{"compound": "rutile-type silicon(IV) oxide(001) surface", "system": "4.0 Å thick", "method": "GGA-PBE", "mean distance to the nearest neighbour [Å]": 1.667, "distance between the film's outermost nuclei [Å]": 2.990, "shortest distance between two atoms [Å]": 1.638}
{"compound": "Y2BiO2", "space_group": "I4/mmm, No. 139", "method": "RPBE", "density of states within about 0.4 eV of the Fermi level [states/eV per atom]": 0.126}
{"compound": "InAlO3", "space_group": "R3m, No. 160", "system": "neutral indium self-interstitial (In_i), 35 atoms per supercell", "method": "GGA-PBE", "remark": "doubtful: the moment doesn't fit the electron count, so bands are partly filled on this k-mesh", "net spin moment of the cell [μB]": 0.855, "largest spin moment on one atom [μB]": 0.051}
{"compound": "actinium (Ac)", "system": "(110)-oriented slab, thickness ~10 Å, Pb replacing the outermost Ac atoms", "method": "rev-vdW-DF2", "computed band gap [eV]": 0.00}
{"compound": "Ga3AlP3As", "space_group": "R3m, No. 160", "system": "neutral vacant gallium site (VGa) (site 2 of 3), 32 atoms per supercell", "method": "PBEsol+D3(BJ)", "remark": "doubtful", "net spin moment of the cell [μB]": 0.049, "largest spin moment on one atom [μB]": 0.009}
{"compound": "MnPtS4", "space_group": "P2/m, No. 10", "system": "two-dimensional structure, 1L", "method": "HSE06 hybrid DFT", "remark": "doubtful: the step to a band edge, which was taken from another method's bands, may not hold here", "computed band gap [eV]": 0.94}
{"compound": "SnGeBi4Te8", "space_group": "Cm, No. 8", "system": "two-dimensional structure, 2 monolayers", "method": "PBE+D3(BJ)", "cleavage energy [J/m2]": 0.51}
{"compound": "Ta2NbC3", "space_group": "Immm", "system": "(001) surface, 4.8 Å film", "method": "DFT-LDA", "remark": "doubtful: it includes the strain energy of another functional's geometry", "surface energy [J/m2]": 4.00}
{"compound": "Ga2ScAs3", "space_group": "Cm, No. 8", "method": "GGA-PBE", "mean distance from Sc to its 4 nearest neighbours [Å]": 2.623}
{"compound": "Ga2NP(11-20) surface", "space_group": "P3m1, No. 156", "system": "7.0 Å thick", "method": "GGA-PBEsol", "computed smallest direct gap [eV]": 1.079}
{"compound": "zirconium chloronitride (ZrNCl)", "space_group": "R-3m, No. 166", "system": "neutral vacant zirconium site (VZr), 24 atoms per supercell", "method": "PBE+D3(BJ)", "remark": "doubtful: the moment doesn't fit the electron count, so bands are partly filled on this k-mesh", "computed widest gap near the Fermi level [eV]": 1.655, "computed gap between filled and empty levels [eV]": 0.000, "experimental value": "undoped ZrNCl (R-3m): band gap 2.5 eV"}
{"compound": "LaIrGe3(100) surface", "space_group": "I4mm, No. 107", "system": "6.7 Å thick", "method": "GGA-PBE", "mean distance to the nearest neighbour [Å]": 2.595, "distance between the film's outermost nuclei [Å]": 4.748, "shortest distance between two atoms [Å]": 2.391}
{"compound": "TiGeSb(100) surface", "space_group": "P4/nmm, No. 129", "system": "7.4 Å thick", "method": "GGA-PBE", "computed band gap [eV]": 0.00}
{"compound": "vacancy-ordered double perovskite rubidium hexachlorotellurate(IV)", "space_group": "Fm-3m, No. 225", "system": "(111) surface, 18.3 Å thick", "method": "GGA-PBEsol", "remark": "doubtful: it includes the strain energy of another functional's geometry", "surface energy [J/m2]": 0.06}
{"compound": "Ta3CN2", "space_group": "Amm2", "system": "(010) surface, 13.7 Å film", "method": "WC", "remark": "doubtful: it includes the strain energy of another functional's geometry", "surface energy [J/m2]": 3.58}
{"compound": "Ga2AlNAs2(100) surface", "space_group": "Imm2, No. 44", "system": "5.6 Å thick", "method": "GGA-PBE", "remark": "doubtful: it includes the strain energy of another functional's geometry", "surface energy [J/m2]": 0.70}